Simulation summary

Within r2SCAN, Lu2Rh2Sb (space group Immm, No. 71) (using the La2Rh2Sb cell parameters) is found to have a mean nearest-neighbour distance of 2.857 Å and a mean Lu-site bond distance (CN = 15) of 3.419 Å.
Within WC, Mg2AuCu3 (space group R-3m, No. 166) is found to have a calculated bandgap energy of 0.00 eV.
Within HSE06+D3, CaMgSbCl (space group R-3m, No. 166) is found to have a calculated bandgap energy of 2.11 eV.
Within HSE06, Sc2O3 (space group P63/mmc, No. 194) (using the In2O3 cell parameters) (remark: doubtful: two programs disagree under PBEsol) is found to have a lowest zone-center optical phonon frequency (negative if imaginary) of 57.34 cm-1.
Within SevenNet-l3i5 (machine-learned potential), γ-TiCu (space group P4/nmm) (-1.5% biaxial strain in the (110) plane) (remark: without LO-TO splitting) is found to have a top zone-centre optical mode of 291 cm-1.
CaScPO (space group Pmma) was studied in PBEsol, where its ΔE_f equals -2.18 eV/atom.
Within HSE06, HgZn3S2Se2 (space group P3m1, No. 156) is found to have a calculated bandgap energy of 1.81 eV.
ordered Mg0.5Cd0.5Cu (space group I4/mmm, No. 139) (using the MgAgCu2 cell parameters) was studied in HSE06, where its DOS within ~0.2 eV of E_F equals 0.255 states/eV per atom and its mean Fermi speed equals 12.90 10⁵ m/s.
Within r2SCAN, HgTl2PbCl4 (space group C2/m, No. 12) (-1% (100) biaxial strain) is found to have a lowest zone-center optical phonon frequency (negative if imaginary) of 20.31 cm-1, an average electronic part of the relative permittivity of 4.669 and a long-wavelength refractive index n_∞ averaged over polarisation directions of 2.161.
Within PET-OMat-S (machine-learned potential), Na2Li2SSe (space group P4mm, No. 99) (remark: without LO-TO splitting) is found to have a top zone-centre optical mode of 413 cm-1.
Cd2SnSe2S2 (space group Fmm2, No. 42) was studied in PET-OMat-S (machine-learned potential), where its arithmetic mean of the Voigt and Reuss shear moduli equals 13.13 GPa, its aggregate Young's modulus Y (VRH) equals 33.35 GPa, its ω_max(Γ) of the simulation cell equals 319.1 cm-1, its ΔH_mix relative to Cd2SnSe4 (I-42m) and Cd2SnS4 (I-42m) equals 1.077 meV per atom, its polycrystalline Poisson's ratio ν (Hill average) equals 0.270 and its v_L (polycrystal) equals 3.023 km s⁻¹.
Sr2Cd2SiGe (space group P4mm, No. 99) was studied in r2SCAN, where its V/N equals 26.1 Å3/atom.
Within MACE-MPA-0 (machine-learned potential), Ti2PdNiZn2In2 (space group P-4m2, No. 115) is found to have a ΔE_f of -0.26 eV/atom.
Within PBEsol, Pd4Te (space group P-421c, No. 114) is found to have an elastic constant C33 of 166.2 GPa, an elastic constant C44 of 37.73 GPa, an ω_max(Γ) of the simulation cell of 228.4 cm-1, a polycrystalline Poisson's ratio ν (Hill average) of 0.407, a v_L (polycrystal) of 4.236 km s⁻¹ and a polycrystalline transverse sound velocity of 1.674 km s⁻¹.
WO2Cl2 (space group Pmc21, No. 26) was studied in r²SCAN+rVV10, where its calculated direct band gap equals 2.541 eV. In the lab, WO2Cl2 (Cc) shows a band gap of 2.8 eV (UV-vis diffuse reflectance).
Within PBEsol, LaScN2 (space group R3m, No. 160) is found to have a V/N of 14.4 Å3/atom.
Within EAM (force field), PtPd2 (space group P-3m1, No. 164) (+1% (0001) biaxial strain) (remark: without LO-TO splitting) is found to have a top zone-centre optical mode of 193 cm-1.
Within MACE-MPA-0 (machine-learned potential), C3Si7 (space group R3m, No. 160) is found to have an elastic constant C11 of 146.4 GPa, an elastic constant C12 of 62.26 GPa, an elastic constant C13 of 105.2 GPa, an elastic constant C33 of 176.8 GPa and an elastic constant C44 of -12.30 GPa.
CuPt-ordered Ga2AsSb (space group R3m) (+3% biaxial strain in the (0001) plane, other dimensions held) was studied in PBEsol, where its DOS within ~0.2 eV of E_F equals 0.049 states/eV per atom, its strain energy equals 19.13 meV per atom and its avg. in-plane stress (+ = tension) equals 3.703 GPa.
BaPtTe (space group I41md, No. 109) was studied in HSE06 (remark: doubtful: the gap is so narrow that the bands may be crossed or inverted), where its calculated bandgap energy equals 0.13 eV.
Within PBEsol+D3(BJ), F (space group I4/m, No. 87) (remark: without LO-TO splitting) is found to have a top zone-centre optical mode of 937 cm-1.
CoMn8 (space group I4/mmm, No. 139) was studied in HISS (remark: not the ground state; doubtful), where its DOS within ~0.2 eV of E_F equals 0.567 states/eV per atom.
Within MACE-MPA-0+D3(BJ) (machine-learned potential), ScOBr (space group C2/m, No. 12) is found to have an ω_max(Γ) of the simulation cell of 575.1 cm-1.
VWAuPt (space group Pmmm, No. 47) was studied in PBEsol, where its compression modulus equals 265 GPa.